A15 tungsten, +1.5% (001) biaxial strain | AM05 | volume 16.0 Å³ per atom [expt.: unstrained W (Pm-3n): volume = 16.42 Å³/atom (diffraction)]
NiAs-type magnesium selenide, +1% (0001) biaxial strain | MACE-MPA-0 (machine-learned potential) | energy relative to the unstrained cell 1.836 meV/atom | mean in-plane stress, positive in tension 1.374 GPa
Ca2RhAgN in P4/mmm, no. 123 | r²SCAN+D3(BJ)-ATM | volume 18.9 Å³ per atom
cesium auride in Fm-3m, no. 225 | GLLB-SC | calculated band gap 5.10 eV [expt.: CsAu (Pm-3m): optical gap = 2.6 eV (optical absorption)]
SnGeS4 in Pc | TASK (remark: doubtful) | mean electron mass 1.20 electron masses
Y2Au2Sn in Immm, no. 71 | MACE-MPA-0 (machine-learned potential) (remark: without LO-TO splitting) | top optical phonon 149 cm⁻¹
NaMgZnBO3Br2 in R3, no. 146 | DFT (PBEsol) | static permittivity 6.3
HfZr2B6 in P6/mmm, no. 191 | HSE12 | density of states within about 0.2 eV of the Fermi level 0.082 states/eV per atom | shear modulus (Hill average) 265.1 GPa | Young's modulus (Hill average) 592.8 GPa | elastic constant C11 632.5 GPa | elastic constant C12 55.92 GPa | elastic constant C13 118.7 GPa